Simulation summary

Q: What does PBEsol give for C3Si2 [Imm2]?
A: The density of states within about 0.2 eV of the Fermi level is 0.128 states/eV per atom.

Task: estimate the WC result for beta-cristobalite SiO2 [I-42d] (+4.5% biaxial strain in the (100) plane).
Answer: volume 17 Å³/atom
Measurements on unstrained SiO2 (P3121) find a volume of 12.58 Å³/atom (diffraction).